Simulation summary

Na4PtCrSe4 (space group P21) | DFT (PBE) | ΔH_f: -0.78 eV per atom
cubic Pb3Zr (space group Pm-3m, cubic), NSP calculation | DFT (r2SCAN) | ΔH_f: 0.10 eV per atom
tetragonal CuAgS (space group P4/nmm, tetragonal) | DFT (r2SCAN) | magnetic moment: 0.00 Bohr magnetons per atom
monoclinic GaP2H3 (space group Cc, monoclinic) | DFT (r2SCAN) | magnetic moment: 0.00 Bohr magnetons per atom
orthorhombic Ir5Lu7Te8 (space group Amm2, orthorhombic) | DFT (r2SCAN) | magnetic moment: 0.00 Bohr magnetons per atom
orthorhombic K2Se3 (space group Cmc21, orthorhombic) | HSEsol | volume per atom: 29.7 Å^3/atom; vs lab value: volume 30.89 Å³/atom (diffraction)
Li4FePd5 (space group P4/mmm) | DFT (r2SCAN) | ΔH_f: -0.33 eV per atom
monoclinic Ti2MnBr6 (space group C2/m, monoclinic) | r²SCAN+U | volume per atom: 28.8 Å^3/atom